DFT (r2SCAN) run on Ti2WAl (Fm-3m) finished: V/N = 15.9 Å³ per atom
DFT (r2SCAN) run on UNiAs2 (P4/nmm, No. 129) finished: V/N = 18.3 Å³ per atom
DFT (r2SCAN) run on K3NdIr2O9 (P63/mmc) finished: V/N = 15.5 Å³ per atom
DFT (PBE) run on Tm3NbO7 (Cm, No. 8) finished: V/N = 13.1 Å³ per atom
r2SCAN+rVV10 run on Ba2GeTe2Se2 (P2_1/m, No. 11) finished: V/N = 33.8 Å³ per atom; vs measured: volume = 33.13 Å³/atom (diffraction)
r2SCAN+rVV10 run on Ga2Al2SeS3 (P3m1, No. 156) finished: V/N = 22.4 Å³ per atom
r2SCAN+rVV10 run on Tl2PdI4Br2 (P21/c) finished: V/N = 34.2 Å³ per atom
DFT (r2SCAN) run on Mn2Be (I4/mcm), no spin finished: V/N = 9.3 Å³ per atom
DFT (r2SCAN) run on Ag2MnIn (Fm-3m) finished: V/N = 18.0 Å³ per atom
DFT (r2SCAN) run on AgAsSe2 (Pbam) finished: V/N = 23.8 Å³ per atom; vs measured: AgAsSe2 (R-3m): volume = 22.54 Å³/atom (diffraction)
DFT (PBE) run on Pt2Te3 (R-3m, No. 166) finished: V/N = 25.0 Å³ per atom; vs measured: volume = 23.54 Å³/atom (diffraction)
DFT (r2SCAN) run on ThMgSi (I4/mmm, No. 139) finished: V/N = 23.4 Å³ per atom
r2SCAN+U run on calcite-type FeBO3 (R-3c) finished: V/N = 9.0 Å³ per atom; vs measured: volume = 8.95 Å³/atom (diffraction)
r2SCAN+rVV10 run on Os3C4O4Br8 (P1, No. 1) finished: V/N = 23.7 Å³ per atom
DFT (PBE) run on Nb3Bi (Pm-3n, No. 223) finished: V/N = 19.4 Å³ per atom
DFT (PBE) run on TbDy2O3Cl3 (Cmme, No. 67) finished: V/N = 17.2 Å³ per atom